Simulation summary

HSE06 predicts that K2Mn2VO8As [R3, #146] has a highest vibration at Γ, without the longitudinal shift, in HSE06 of 946 cm⁻¹, a strength of the strongest infrared line in HSE06 of 3559 km/mol per formula unit, a strength per volume of all the infrared lines in HSE06 of 36.01 km/mol per Å³, a share of the strongest infrared line in the strength of all, in HSE06 of 44 % and a frequency of the strongest infrared line in HSE06 of 737 cm⁻¹.
r²SCAN+D4 predicts that As2Te2Se [P21/c] has an energy of formation of -0.02 eV per atom.
r²SCAN+rVV10 gives AgHg2AlTe4 [Pc] a density of 6.71 g/cm³, an energy above competing phases of 6 meV/atom and a cohesive energy of 2.58 eV/atom.
r2SCAN predicts that NiNbBaLi2Na3As4 [P1, #1] has a volume of 21.9 Å³ per atom.
r2SCAN gives BiCd2Y5 [I4/mcm, #140] a spin polarisation of the current, negative for the minority spin of 0.00 %, a lowest plasma frequency of any direction of 1.62 eV, a highest plasma frequency of any direction of 1.76 eV, a resistivity times mean free path of 43.2 10⁻¹⁶ Ω m², a resistivity times mean free path, along the best axis of 38.0 10⁻¹⁶ Ω m² and a resistivity times mean free path, along the worst axis of 46.3 10⁻¹⁶ Ω m².
r2SCAN predicts that Nb2TaLiNa2O6 [P63/mmc, #194] has a volume of 10.4 Å³ per atom.
r²SCAN, from the Fermi surface predicts that Cu4MgP2 [R-3m, #166] has a mean plasma frequency of 3.12 eV.
r²SCAN+rVV10 gives Cu2SiTe3 [Cc, #9] a lattice thermal conductivity along a at 300 K by the Boltzmann equation in r2SCAN of 7.23 W/(m K), a lattice thermal conductivity along b at 300 K by the Boltzmann equation in r2SCAN of 6.78 W/(m K), a lattice thermal conductivity along c at 300 K by the Boltzmann equation in r2SCAN of 7.03 W/(m K), a free path beyond which half of the heat is carried at 300 K by the Boltzmann equation in r2SCAN of 152.4 nm, a mean lattice thermal conductivity with one isotope of each element at 300 K by the Boltzmann equation in r2SCAN of 7.10 W/(m K) and a share of the heat-carrying phonons' scattering that is by four-phonon collisions at 300 K by the Boltzmann equation in r2SCAN of 13.0 %.
r2SCAN predicts that Pd12P2H5 [Pmm2, #25] has an energy of formation of -0.25 eV per atom.
r²SCANh predicts that ilmenite-type lithium niobate has an electronic permittivity of 3.99, a lowest optical vibration at Γ of 176 cm⁻¹ and a highest vibration at Γ, with the longitudinal shift of 841 cm⁻¹. Experiment gives LiNbO3 (R3c) an electronic permittivity of 4.5 (single crystal, at 1060 nm, square of refractive index at 1.06 um).
r2SCAN gives Ni2TaZr3 [Fd-3m, #227] a density of 8.88 g/cm³, a cohesive energy of 5.94 eV/atom and a states at Fermi level of 1.034 per eV per atom.
r2SCAN gives SnTlAs2 [R-3m, #166] a volume of 24.5 Å³ per atom.
r2SCAN predicts that KTl2Pt2Ir3Te10 [C2/m] has a shear modulus of 19 GPa and a Young's modulus of 49 GPa.
r2SCAN gives AuLaBa2O6 [R-3, #148] a volume of 15.9 Å³ per atom.
r2SCAN predicts that a (1 1 0) slab of BiPb2In [I4/mmm, #139] has a surface energy of 0.31 J/m².
r²SCANh gives BeZnP4 [P212121] a static permittivity of 8.9.
r²SCAN+rVV10 predicts that In4PdRu3 [Im-3m, #229] has a volume of 16.4 Å³ per atom.
r2SCAN gives Pd2CsP2 [I4/mmm, #139] a bulk modulus of 37 GPa.
r2SCAN gives a (11-22) slab of YSb (yttrium antimonide) [P-6m2, #187] a surface energy of 0.75 J/m².
r²SCAN+rVV10 predicts that Sc4LaS6 [C2, #5] has a density of 3.73 g/cm³, a cohesive energy of 5.82 eV/atom and a states at Fermi level of 0.45 per eV per atom.
PBEsol gives GaCr12N6 [R-3] a bulk modulus of 258 GPa.
r²SCAN+U, harmonic predicts that delafossite CuGaO2 [R-3m] has a lowest optical phonon at Γ (negative if imaginary) by r2SCAN+U of 125 cm⁻¹, a highest phonon at Γ without the LO shift by r2SCAN+U of 722 cm⁻¹, a lowest phonon among the waves that double the cell (negative if imaginary) by r2SCAN+U of 49 cm⁻¹, a most imaginary phonon (negative, or 0 if there is none) by r2SCAN+U of 0 cm⁻¹, a top of the phonon spectrum by r2SCAN+U of 765 cm⁻¹ and a mean phonon frequency by r2SCAN+U of 349 cm⁻¹. In experiments on it, the highest zone-centre phonon is 729 cm⁻¹ (rhombohedral delafossite, Raman spectroscopy).
r2SCAN predicts that BaNi2Ge [P63/mmc] has a root-mean-square Fermi velocity of 5.21 10⁵ m/s and a ratio of the middle to the lowest plasma frequency of 5.2.
r2SCAN predicts that AgTl2BrCl2 [Cmmm, #65] has a volume of 29.1 Å³ per atom.
r²SCAN+rVV10, at 300 K with vibrations predicts that Li4ZnP2 [I212121] has a volume at 300 K with vibrations by r2SCAN of 14.64 Å³ per atom.
r2SCAN predicts that SrK3Te [P4/nmm, #129] has a volume of 61.8 Å³ per atom.
r2SCAN gives Ti10Ge5Si [I422, #97] a bulk modulus of 143 GPa.
phonons at Γ and the response to a field (r²SCAN+rVV10) gives Re5NbTe8 [P1, #1] (temperature: 600, bands: hse06, carriers: holes, doping: 19) a static permittivity, as AMSET was given it of 16.5 and a polar phonon's effective energy of 20 meV.
PBEsol gives Li2MoO4 (lithium molybdate) [Fd-3m, #227] an energy of formation of -2.18 eV per atom. When Li2MoO4 (R-3) is measured, the formation enthalpy is -1520 kJ/mol (298.15 K, National Bureau of Standards evaluation of thermochemical measurements).
r²SCAN+rVV10 predicts that AgNbS2 [P63/mmc] has a density of 5.83 g/cm³, an energy above competing phases of -13 meV/atom and a cohesive energy of 4.95 eV/atom.
optB86b-vdW gives Po2Te [P3112, #151] a density of 8.44 g/cm³, an energy above competing phases of 15 meV/atom and a states at Fermi level of 0.03 per eV per atom.
ensemble Monte Carlo (on r²SCAN's valleys corrected by HSE06) gives Al2MgSe4 [I-4, #82] (bands: hse06, direction: fastest, kelvin: 300, field: 100, length: 50) a maximum drift velocity of electrons of 1.28 10⁷ cm/s, a field at which electrons reach 90% of their maximum velocity of 89 kV/cm, a fall of the electrons' velocity between the field of its maximum and twice that field of 17 %, a drift velocity of electrons at 100 kV/cm of 1.22 10⁷ cm/s, a mean energy of electrons at 100 kV/cm of 0.106 eV and a mean velocity of electrons over their first 50 nm at 100 kV/cm of 1.21 10⁷ cm/s.